compound; space group; case; functional; remark; result; experiment
MnP-type NiSi; Pnma; (100) surface, 5.1 Å film; WC; -; calculated E_gap 0.00 eV; bulk NiSi (Pnma): band gap 0 eV (a metal, no gap)
CuNi3 intermetallic; Pm-3m; -; MEAM (force field); -; "Voigt–Reuss–Hill shear modulus 81.92 GPa; Young's modulus (Voigt–Reuss–Hill average) 212.8 GPa; ΔE_mix vs. Fm-3m Ni and Fm-3m Cu 30.00 meV atom⁻¹; Poisson's ratio (Hill) 0.299; longitudinal acoustic velocity (polycrystalline average) 5.655 km s⁻¹; isotropic aggregate V_S 3.028 km s⁻¹"; -
CrSn2 intermetallic; P6222; -; DFT (PBEsol); -; formation energy from the elements 0.34 eV/atom; -
hcp Ru; P63/mmc; (10-10) surface, 9.4 Å film; PW91; -; average DOS within approximately ±0.2 eV of the Fermi level 1.300 states/eV per atom; -
FeB-type TiSi(001) slab; Pnma; 9.9 Å thick film; DFT (PBE); doubtful: it includes the strain energy of another functional's geometry; surface energy σ 2.42 J/m2; -
C15 ZrMo2; Fd-3m; -; DFT (PBEsol); -; lattice constant a 7.533 angstrom; a = 7.61 Å (diffraction)
HfZr intermetallic; P-6m2; (11-20) facet, 4.8 Å thick film; AM05; -; work function Φ 2.64 eV; -
magnesium cadmium oxide MgCd3O4; Pm-3m; -; DFT (PBE); doubtful: it includes the strain energy of another functional's geometry; E_mix (ref. MgO and CdO, both Fm-3m) 86.25 meV atom⁻¹; -